We ran r2SCAN+U on GeVF5 in C2/c, #15 (remark: without LO-TO splitting) and found that its highest optical phonon frequency at Γ is 591 1/cm.

When KZn2(BO3)Br2 in R32, #155 is calculated with r2SCAN meta-GGA (remark: without LO-TO splitting), the highest optical phonon frequency at Γ is 1262 1/cm.

When Cu2NiGeO4 in P2/m, #10 is calculated with r2SCAN+U (remark: without LO-TO splitting), the highest optical phonon frequency at Γ is 738 1/cm.

We ran r2SCAN meta-GGA on Ag2PdCl4 (silver tetrachloropalladate) in Cmce, #64 (remark: has imaginary modes; without LO-TO splitting) and found that its highest optical phonon frequency at Γ is 319 1/cm.

We ran r2SCAN+U on Ca2FeTeO6 in P-1, #2 (remark: without LO-TO splitting) and found that its highest optical phonon frequency at Γ is 717 1/cm.

When calcium magnesium molybdenum oxide (Ca2MgMoO6) in P21/c, #14 is calculated with r2SCAN meta-GGA (remark: without LO-TO splitting), the highest optical phonon frequency at Γ is 801 1/cm.

We ran r2SCAN meta-GGA on CuAu-ordered copper indium sulfide in P-4m2, #115 (remark: without LO-TO splitting) and found that its highest optical phonon frequency at Γ is 306 1/cm. In experiments on CuInS2 (I-42d), the highest zone-centre phonon is 328 cm⁻¹ (infrared spectroscopy).

We ran r2SCAN meta-GGA on tin niobium fluoride (SnNbF6) in C2/m, #12 (remark: has imaginary modes; without LO-TO splitting) and found that its highest optical phonon frequency at Γ is 598 1/cm.

We ran r2SCAN+rVV10 on Zn2GaCr3Te8 in R-3m (remark: without LO-TO splitting) and found that its highest optical phonon frequency at Γ is 257 1/cm.

When BaSr2TeO6 in R-3, #148 is calculated with r2SCAN meta-GGA (remark: has imaginary modes; without LO-TO splitting), the highest optical phonon frequency at Γ is 695 1/cm.

We ran r2SCAN meta-GGA on yttrium iridium oxide (YIrO5) in C2/c, #15 (remark: has imaginary modes; without LO-TO splitting) and found that its highest optical phonon frequency at Γ is 840 1/cm.

When magnesium titanium oxide (MgTi2O4) in Imma, #74 is calculated with r2SCAN+U (remark: without LO-TO splitting), the highest optical phonon frequency at Γ is 685 1/cm.

When antifluorite lithium sulphide in Fm-3m, #225 is calculated with r2SCAN meta-GGA (remark: without LO-TO splitting), the highest optical phonon frequency at Γ is 384 1/cm. In experiments on Li2S (Fm-3m), the highest zone-centre phonon is 373 cm⁻¹ (powder, Raman spectroscopy).

When BaIn(BF4)F2 in P1, #1 is calculated with r2SCAN meta-GGA (remark: without LO-TO splitting), the highest optical phonon frequency at Γ is 1109 1/cm.

We ran r2SCAN meta-GGA on Sc2P3N7 in P-421m, #113 (remark: without LO-TO splitting) and found that its highest optical phonon frequency at Γ is 1178 1/cm.

When MnGeO in Imm2, #44 is calculated with r2SCAN meta-GGA (remark: without LO-TO splitting), the highest optical phonon frequency at Γ is 509 1/cm.